Simulation summary

DFT (PBE) run on Tb2Fe8Co6Tl3 in R-3m, No. 166 finished: volume = 15 Å^3/atom
PBE+D3(BJ) run on MoVS2Se2 in P3m1, No. 156, biaxially strained by +3% in the (0001) plane finished: magnetic moment per atom = 0.1 μB/atom
PBE+D3(BJ) run on WNb3Se7Te in P3m1, No. 156, biaxially strained by -0.75% in the (0001) plane finished: calculated E_gap = 0.0 eV
HSE06@PBE run on PAsO4 in Pnma, No. 62, ε_biax = -2.4% in the (001) plane, all other strains zero finished: calculated E_gap = 6.3 eV
PET-OMat-S (machine-learned potential) run on Re2MoO9 in P4/mmm, No. 123 finished: shear modulus (VRH average) = 124.3 GPa, polycrystalline Young's modulus (Hill) = 314.5 GPa, elastic stiffness coefficient c11 = 577.6 GPa, elastic stiffness coefficient c12 = 44.76 GPa, elastic stiffness coefficient c13 = 49.81 GPa, elastic stiffness coefficient c33 = 561.5 GPa
DFT (PBEsol) run on spinel CuCr2Se4 finished: ΔHf = -0.4 eV/atom
PBE+D3 run on Cs3Sb in Fm-3m, No. 225, at p = 2 GPa finished: me* = 0.39 m₀
MACE-MPA-0 (machine-learned potential) run on Mo3Fe3N in Fd-3m, No. 227 (remark: not the ground state) finished: volume = 12 Å^3/atom
revTPSS run on ordered PdGe0.5Si0.5 in P4mm, No. 99 finished: ⟨vF⟩ = 7.268 10⁵ m/s
PET-MAD-S 1.6+D3(BJ) (machine-learned potential) run on HfSnO4 in Cmmm, No. 65, uniaxial strain ε = +2.4% along [001] finished: lowest zone-centre optic mode frequency (negative when imaginary) = 119.2 cm⁻¹
TPSS run on SrAl2SnO6 in R32 finished: me* = 0.25 m₀
GW (G0W0@PBEsol) run on SiO2 in Fd-3m, No. 227 finished: calculated lowest direct bandgap = 8.623 eV [lab value: SiO2 (P42/mnm): optical gap = 8.75 eV (single crystal, 290 K, optical absorption threshold)]
HSE06 hybrid DFT run on CrNbN2 in P4/mmm finished: magnetic moment per atom = 0.6 μB/atom
DFT (PBEsol) run on ordered MoS1.5Se0.5, two-dimensional (2D) nanosheet, uniaxial ε = +1.5% along the shortest lattice translation (remark: doubtful) finished: directionally averaged hole effective mass (harmonic mean) = 0.589 m₀
r2SCAN meta-GGA run on calcite-type NiCO3 (remark: not the ground state) finished: calculated E_gap = 2.4 eV
HSE06 hybrid DFT run on Bi2SSeTe, two-dimensional (2D) nanosheet finished: calculated lowest direct bandgap = 1.926 eV
DFT (PBEsol) run on MgAu2P in Cmcm, No. 63 finished: volume = 18 Å^3/atom
DFT (PBEsol) run on L10 PdZn in P4/mmm, No. 123 finished: unit-cell edge length a = 2.852 angstrom, c-axis length = 3.380 angstrom, ρ = 10.38 g/cm³, mean nearest-neighbour (NN) spacing = 2.631 angstrom [lab value: a = 2.899, c = 3.346 Å (diffraction)]
DFT (PBEsol) run on WPt in P4/mmm, No. 123 finished: density of states within about 0.2 eV of the Fermi energy = 0.717 states/eV per atom, ⟨vF⟩ = 4.661 10⁵ m/s
revPBE+D3(BJ) run on LiIn in Pm-3m, No. 221 finished: density of states within about 0.2 eV of the Fermi energy = 0.283 states/eV per atom, ⟨vF⟩ = 12.66 10⁵ m/s
rev-vdW-DF2 run on YScN2 in Cm, No. 8 (remark: doubtful: it includes the strain energy of another functional's geometry) finished: ΔHf = -2.0 eV/atom
GW (G0W0@PBE) run on tetragonal ZrO2, uniaxial strain ε = -1.5% along [110] finished: calculated E_gap = 5.6 eV [lab value: unstrained ZrO2 (tetragonal, P42/nmc): band gap = 5.8 eV]
DFT (PBE) run on Mg4ZrN4 in P-43m, No. 215 finished: lowest zone-centre optic mode frequency (negative when imaginary) = 202.8 cm⁻¹
DFT (PBE) run on Ga6Al2NP7 in Pm, No. 6, ε_biax = +1.6% in the (100) plane, all other strains zero finished: calculated E_gap = 0.7 eV